DFT results

vdW-DF2 predicts that Cs2CdSn3Se8 (P212121) has a formation energy per atom of -0.67 eV atom⁻¹.
DFT (PBE) predicts that scheelite-type CaMoO4 (I41/a) (remark: the highest polar mode's) has a long-wavelength transverse optical (TO) phonon frequency of 774 cm⁻¹.
DFT (LDA) gives L12 ThRh3 a net magnetic moment μ of 0.00 μB/atom.
Experimentally, ZrI3 (Pmmn) has a = 6.679, b = 12.594, c = 7.292 Å (293 K, diffraction, on the paper's own axes). RPBE predicts that ZrI3 (Pmmn) (remark: it relaxed far from the starting structure) has a lattice constant a of 6.781 Å, a b lattice parameter of 15.777 Å and a unit cell dimension c of 9.139 Å.